Calculations on Ga2AlN3 (P3m1, #156) with GGA-PBEsol yield a mean atomic volume of 11 Å³ per atom.

Calculations on ordered Hg0.5Zn0.5Se (R3m, #160) with Stillinger-Weber (force field) yield a mean atomic volume of 25 Å³ per atom.

In the lab, unstrained CdS (F-43m) shows a volume of 24.81 Å³/atom (diffraction). With Stillinger-Weber (force field), we obtain for CdS (P63mc) (-1.5% uniaxial strain along [0001]) a mean atomic volume of 25 Å³ per atom.

With r²SCAN, we obtain for PtNi5Si3 (Amm2) (remark: doubtful: it relaxed to a cell whose proportions differ from the given one's by over 8%) a mean atomic volume of 12 Å³ per atom.

Calculations on Mn3SnC (Pm-3m, #221) with r²SCAN (remark: doubtful) yield a mean atomic volume of 14 Å³ per atom.

As measured, unstrained TlBr (Pm-3m) has a volume of 31.52 Å³/atom (diffraction). Calculations on NaCl-type TlBr (under uniaxial strain of +2.4% in the [001] direction) with GGA-PBEsol yield a mean atomic volume of 36 Å³ per atom.

With GGA-PBE, we obtain for Ba2Si (Fm-3m, #225) ((001) biaxial strain, ε = -1.5%) a mean atomic volume of 42 Å³ per atom.

Calculations on Mg2AuAg (Fm-3m, #225) with r²SCAN yield a mean atomic volume of 18 Å³ per atom.

Experiment gives AlF3 (R-3c) at ambient pressure a volume of 10.92 Å³/atom (diffraction). Calculations on α-AlF3 (R-3c, #167) (pressure: 4 GPa) with PET-OMAD-S+D3(BJ) (machine-learned potential) yield a mean atomic volume of 10 Å³ per atom.

Calculations on CSi3 (P3m1) with Tersoff (force field) yield a mean atomic volume of 14 Å³ per atom.

With PET-OMAD-S+D3(BJ) (machine-learned potential), we obtain for In2AlP3 (P3m1, #156) a mean atomic volume of 23 Å³ per atom.

With GGA-PBEsol, we obtain for In3P2As (Cm, #8) (ordering with Cm symmetry, 50% of pairs unlike) a mean atomic volume of 26 Å³ per atom.

With PET-OMat-S (machine-learned potential), we obtain for BaFe2Te3 (Cmcm) a mean atomic volume of 30 Å³ per atom.

With GGA-PBEsol, we obtain for Mo2Rh3 (P-3m1, #164) a mean atomic volume of 14 Å³ per atom.

Calculations on 1T-HfS2 (P-3m1) with PBE+D3(BJ) yield a mean atomic volume of 22 Å³ per atom.

Calculations on HfSnO4 (P-4m2) with revTPSS yield a mean atomic volume of 11 Å³ per atom.

With PET-MAD-S 1.6 (machine-learned potential), we obtain for CuSn4 (Ccce) (+3% biaxial strain in the (010) plane) a mean atomic volume of 25 Å³ per atom.

Calculations on Ti2CdSi (I4/mmm) with PET-OMAD-S (machine-learned potential) yield a mean atomic volume of 16 Å³ per atom.

As measured, SnBr4 (P21/c) has a volume of 38.96 Å³/atom (diffraction). With r2SCAN+D3(BJ), we obtain for SnBr4 (P21/c, #14) a mean atomic volume of 36 Å³ per atom.

In the lab, Ti (Im-3m) shows a volume of 17.68 Å³/atom (298 K, diffraction). Calculations on β-Ti with GGA-PBEsol yield a mean atomic volume of 16 Å³ per atom.

With rev-vdW-DF2, we obtain for ordered PbS0.375Se0.625 (Pm, #6) ((001) biaxial strain, ε = +1.6%) a mean atomic volume of 29 Å³ per atom.

Calculations on LiBaTiNbO6 (F-43m, #216) with MACE-MPA-0+D3(BJ) (machine-learned potential) yield a mean atomic volume of 13 Å³ per atom.

Calculations on TaNbCl8 (P422) with GGA-PBEsol (remark: doubtful) yield a mean atomic volume of 28 Å³ per atom.

Calculations on NiCu9 (P-6m2, #187) (under uniaxial strain of +2% in the [11-20] direction) with MACE-MPA-0 (machine-learned potential) yield a mean atomic volume of 12 Å³ per atom.

Calculations on InAl2P3 (Pmm2, #25) (under uniaxial strain of +1% in the [010] direction) with r²SCAN yield a mean atomic volume of 22 Å³ per atom.

Experiment gives unstrained GeO2 (P42/mnm) a volume of 9.26 Å³/atom (diffraction). Calculations on rutile GeO2 (P42/mnm, #136) ((001) biaxial strain, ε = +0.5%) with GGA-PBEsol yield a mean atomic volume of 9 Å³ per atom.

As measured, LiH2OCl (Cmcm) has a volume of 11.26 Å³/atom (173 K, diffraction). Calculations on LiH2OCl (Cmcm, #63) with GGA-PBEsol yield a mean atomic volume of 11 Å³ per atom.

In experiments on unstrained BN (P63/mmc), the volume is 9.04 Å³/atom (diffraction). Calculations on h-BN (P63/mmc, #194) (under uniaxial strain of +2% in the [11-20] direction) with GFN1-xTB (tight binding) yield a mean atomic volume of 9 Å³ per atom.

Calculations on Ba2LaAg3O6 (P4/mmm, #123) with MACE-MPA-0 (machine-learned potential) yield a mean atomic volume of 18 Å³ per atom.

Calculations on Y3In4AlN8 (C222, #21) (under uniaxial strain of +3% in the [100] direction) with MACE-MPA-0+D3(BJ) (machine-learned potential) yield a mean atomic volume of 13 Å³ per atom.

In experiments on Sc2O3 (Ia-3), the volume is 11.89 Å³/atom (296 K, diffraction). With MACE-MPA-0 (machine-learned potential), we obtain for Sc2O3 (P-3m1, #164) a mean atomic volume of 11 Å³ per atom.

Calculations on Ba2LaTaO6 (R-3, #148) (under uniaxial strain of -1.5% in the [0001] direction) with PET-OMAD-S (machine-learned potential) yield a mean atomic volume of 16 Å³ per atom.